crystal & symmetry & system & method & remark & result & measured \\
\hline
WMo$_{2}$Si$_{6}$ & Immm & (001) surface plane, 9.6 Å thin film & RPBE & - & density of electronic states g(E) within roughly 0.2 eV on either side of the Fermi level 0.497 states/eV per atom & - \\
ZrTiAl2Sb2 & F222 & - & rev-vdW-DF2 & - & ΔH$_{f}$ -0.34 eV atom⁻¹ & - \\
InGaSe$_{2}$ & Cm & - & PBE+D3(BJ) & - & V/N 27.0 Å³ per atom & - \\
Mo₂SSeTe₂ & No. 156 & In substituting for Mo (next to 3 S and 3 Te), sublattice concentration 1/8 & rev-vdW-DF2 & - & a-axis length 3.440 Å; unit-cell edge length c 13.24 Å; average nearest-neighbor distance at the 6-coordinate dopant site 2.784 Å; per-atom volume change ΔV/V$_{0}$ 3.061 % & - \\
FePt2Ni & P4/mmm & (110) surface, 5.8 Å film & DFT-PBE & - & workfunction 5.10 eV & - \\
Sb$_{4}$Se$_{3}$Te$_{3}$ & C2/m & - & revPBE+D3 & doubtful: it includes the strain energy of another functional's geometry & ΔH$_{f}$ -0.19 eV atom⁻¹ & - \\
rocksalt HfN & Fm-3m & (001) surface plane, 13.6 Å thin film & DFT-PBEsol & - & mean nearest-neighbor separation 2.195 Å; film thickness measured between the outermost atomic centers 11.37 Å; separation of the closest pair of atoms 2.106 Å & - \\
In5P2As3 & Cm & neutral As-on-P antisite (site 1 of 2), 30-atom cell & DFT-PBE & - & avg. 1NN radial relaxation around the defect (+ outward, − inward) 0.066 Å; max. displacement of host atoms 0.067 Å & - \\
GaAl$_{3}$O$_{6}$ & R3 & - & PBE0@PBE & - & calculated maximum gap around the Fermi energy 7.514 eV; calculated energy of the lowest unoccupied state relative to the highest occupied state 7.514 eV & GaAl3O6 (alloy, R-3c): band gap 7.88 eV (film, XPS energy-loss onset) \\
Ti$_{3}$SnO$_{8}$ & C222 & - & DFT-PBE & - & V/N 12.4 Å³ per atom & - \\
CoAl2 & I4/mmm & (001) surface, 4.1 Å film & WC & doubtful: it includes the strain energy of another functional's geometry & surface energy γ 1.65 J/m² & - \\
LiBC & P6$_{3}$/mmc & (11-20) surface plane, 4.1 Å thin film & DFT-PBEsol & - & conduction band minimum below the vacuum level 3.53 eV & - \\
4H-Ag & P63/mmc & (0001) surface, 4.7 Å film & SCC-DFTB (tight binding) & - & density of electronic states g(E) within roughly 0.2 eV on either side of the Fermi level 0.341 states/eV per atom & - \\
ZrSe$_{3}$ & P2$_{1}$/m & - & PBE+D3(BJ) & - & V/N 23.0 Å³ per atom & volume 23.89 Å³/atom (diffraction) \\
FeB-type HfSi & - & (001) surface plane, 5.2 Å thin film & PET-OMAD-S (machine-learned potential) & - & surface energy γ 2.31 J/m² & - \\
Ga$_{2}$PAs & Cm & V$_{As}^{0}$ (site 1 of 2), 32-atom cell, μ$_{i}$ = μ$_{i}$(pure element) & PBEsol+D3(BJ) & doubtful: it includes the strain energy of another functional's geometry & E$_{form}$ 3.46 eV & - \\
InGaS$_{3}$ & R3c & - & DFT-PBEsol & - & K$_{0}$ 87 GPa & - \\
NbSi$_{3}$C$_{4}$ & P3m1 & B$_{C}$ (site 2 of 4), 1-in-16 replacement & PET-OMat-S (machine-learned potential) & - & ΔE$_{sub}$ 1.23 eV & - \\
ZrSn$_{3}$Se$_{8}$ & - & 2D sheet & DFT-PBE & - & mean nearest-neighbor separation 2.728 Å; thickness excluding van der Waals radii 3.211 Å; a-axis length 7.706 Å; average distance between Sn and its 6 nearest neighbours 2.745 Å & - \\
CoNiRu & Imm2 & (010) surface plane, 8.8 Å thin film & RPBE & - & density of electronic states g(E) within roughly 0.2 eV on either side of the Fermi level 1.661 states/eV per atom & - \\
LiGaSe$_{2}$ & P-4m2 & - & DFT-PBEsol & - & a-axis length 3.903 Å; unit-cell edge length c 6.041 Å; density 4.233 g/cm3; mean nearest-neighbor separation 2.451 Å; average distance between Se and its 4 nearest neighbours 2.468 Å & LiGaSe2 (Pna21): density 4.24 g/cm³ (single crystal, calculated from X-ray cell) \\
SnSi$_{2}$Ge$_{3}$ & P3m1 & P$_{Ge}$ (next to 1 Ge and 3 Sn), 1-in-12 replacement & DFT-PBE & - & a-axis length 4.092 Å; unit-cell edge length c 10.09 Å; average nearest-neighbor distance at the 4-coordinate dopant site 2.550 Å; per-atom volume change ΔV/V$_{0}$ -0.780 % & - \\
theta-Al2O3 & C2/m & (100) surface, 5.8 Å film & DFT-PBE & - & surface energy γ 0.56 J/m² & Al2O3 (phase not stated): mean surface energy 0.905 J/m² (polycrystal) \\
Sn$_{2}$Sb$_{2}$Se$_{2}$Te$_{3}$ & Cm & - & DFT-PBEsol & - & average distance between Sn and its 6 nearest neighbours 3.037 Å & - \\